First-principles data

With r²SCAN, we obtain for Be2Zn2TeSe3 in Pm (-1% biaxial strain in the (100) plane) an energy relative to the unstrained cell of 1.989 meV/atom and a mean in-plane stress, positive in tension of -1.528 GPa. With r²SCAN, we obtain for Hg1 O1 in I4/m a volume of 19.8 Å³ per atom. In experiments on Hg1 O1 (Imm2), the volume is 16.13 Å³/atom (diffraction). Calculations on Al3 Ru4 Ta1 in Pmmm with r²SCAN yield a volume of 13.9 Å³ per atom. With GGA-PBEsol, we obtain for Sn2 Te5 in C2/m a volume of 33.1 Å³ per atom. With GGA-PBEsol, we obtain for Au1 Si2 Sr1 Zn1 in I-4m2 a resistivity times mean free path, ρλ (in the basal plane) of 17.30 10⁻¹⁶ Ω m², a resistivity times mean free path, ρλ (along c) of 21.87 10⁻¹⁶ Ω m², a Poisson's ratio (Hill average) of 0.256, a longitudinal speed of sound in a polycrystal of 4.659 km/s, a transverse speed of sound in a polycrystal of 2.667 km/s and an elastic Debye temperature of 332.0 K. With r²SCAN, we obtain for Al1 In1 S3 in R3c (uniaxial strain ε = -1.5% along [0001]) (remark: without LO-TO splitting) a highest zone-center phonon of 375 cm⁻¹. With GLLB-SC, we obtain for Cs3Rb2CuSb2 in R-3m (+1.5% shear strain between [0001] and [11-20]) a calculated band gap of 2.77 eV. With PET-MAD-S 1.6 (machine-learned potential), we obtain for C6 Mo1 Nb2 Ta1 Ti2 in C2 (-1.5% (001) biaxial strain, out-of-plane dimension fixed) an energy relative to the unstrained cell of 9.065 meV/atom and a mean in-plane stress, positive in tension of -9.417 GPa. With MACE-MPA-0 (machine-learned potential), we obtain for Ag2 Cd1 Cl6 Pb1 in R3 a formation energy of -0.96 eV per atom. Calculations on Cu2 Mo1 Ti1 in Imm2 with GGA-PBEsol yield a bulk modulus of 181 GPa. With mBJ, we obtain for Au2CdSiTe4 in I-42m (on the lattice of Au2ZnSiTe4) a calculated band gap of 0.32 eV. Calculations on Au1 Cs2 F6 Pb1 in Fm-3m with SevenNet-l3i5 (machine-learned potential) yield a shear modulus (Hill average) of 8.94 GPa, a Young's modulus (Hill average) of 25.17 GPa, an elastic constant C11 of 54.02 GPa, an elastic constant C12 of 41.52 GPa, an elastic constant C44 of 11.36 GPa and a Poisson's ratio (Hill average) of 0.408. With WC, we obtain for C3 Mo2 Nb1 Ta1 in R3m a density of states within about 0.2 eV of the Fermi level of 0.473 states/eV per atom. Calculations on Ag2CuIn in F-43m with HSEsol yield a calculated band gap of 0.00 eV. Calculations on Al1 N5 Sc2 Y2 in R3m (uniaxial strain ε = +1% along [1-100]) with r²SCAN yield an energy relative to the unstrained cell of 1.024 meV/atom and a uniaxial stress, positive in tension of 2.688 GPa. Calculations on Ru1 Sn1 in P6$_3$/mmc with optB88-vdW yield a density of states within about 0.2 eV of the Fermi level of 0.804 states/eV per atom and a mean Fermi velocity of 4.685 10⁵ m/s. With rev-vdW-DF2, we obtain for Co1 Si1 Ti1 in P-62m (uniaxial strain ε = -1.2% along [11-20]) a density of states within about 0.2 eV of the Fermi level of 0.677 states/eV per atom. Calculations on ordered Mg$_{0.75}$Zn$_{0.25}$O in Pm-3m with LDA yield a calculated smallest direct gap of 3.638 eV. Calculations on ordered SrTe$_{0.25}$Se$_{0.75}$ in Pmmm with r²SCAN yield a density of 4.552 g/cm³, a mean distance to the nearest neighbour of 3.154 Å, a lattice constant a of 4.506 Å, a lattice constant b of 6.401 Å, a lattice constant c of 9.041 Å and a mean distance from the Te site to its 6 nearest neighbours of 3.252 Å. Calculations on Al3 As1 P2 in P3m1 (under 3 GPa) with GGA-PBEsol yield a volume of 20.5 Å³ per atom. Calculations on Ag2 Ba1 S4 Si1 in I222 with GGA-PBEsol yield a lowest optical phonon at the zone centre (negative if imaginary) of 33.15 cm⁻¹. With MACE-MPA-0 (machine-learned potential), we obtain for Ca2 Sr1 Zn2 in Cmmm a lowest optical phonon at the zone centre (negative if imaginary) of 61.16 cm⁻¹. Calculations on MoZn5 in Cmmm with r²SCAN yield a density of states within about 0.2 eV of the Fermi level of 0.331 states/eV per atom, a shear modulus (Hill average) of 65.87 GPa, a Young's modulus (Hill average) of 168.9 GPa, a Poisson's ratio (Hill average) of 0.282, a longitudinal speed of sound in a polycrystal of 5.107 km/s and a transverse speed of sound in a polycrystal of 2.812 km/s. With LDA, we obtain for Zr5Nb3Pd2 in Amm2 a density of states within about 0.4 eV of the Fermi level of 1.149 states/eV per atom. Calculations on sphalerite (ZnS) ((110) biaxial strain, ε = +0.8%) with DD-RSH-CAM yield a calculated smallest direct gap of 3.938 eV. In the lab, unstrained ZnS (β, F-43m) shows a band gap of 3.54 eV (300 K). With sX-LDA, we obtain for ScRh3 in Pm-3m (on the lattice of TaRh3) a calculated band gap of 0.00 eV. With r2SCANh, we obtain for Cd1 Mg2 Se4 Zn1 in P-4m2 ((110) biaxial strain, ε = -2%) a calculated band gap of 2.76 eV. Calculations on Ir2 S1 Se5 Zr1 in Cm (under 1.5 GPa) with SCAN yield a density of states within about 0.2 eV of the Fermi level of 0.470 states/eV per atom. With LDA, we obtain for AlB2-type ZrB$_2$ ((10-10) biaxial strain, ε = -1%) a calculated band gap of 0.00 eV. Calculations on Br3 Cl1 H3 I2 Lu3 in Cm with HSE06+D3(BJ) yield a calculated smallest direct gap of 4.447 eV and a hole mass (harmonic mean over directions) of 1.171 m_e. With r2SCAN+SOC, we obtain for As2 Au1 Ba2 Hg1 in P-6m2 a density of states within about 0.2 eV of the Fermi level of 0.674 states/eV per atom. With PET-OMAD-S (machine-learned potential), we obtain for CuInSe2 in R3m a volume of 23.9 Å³ per atom. Experiment gives CuInSe2 (I-42d) a volume of 24.26 Å³/atom (diffraction).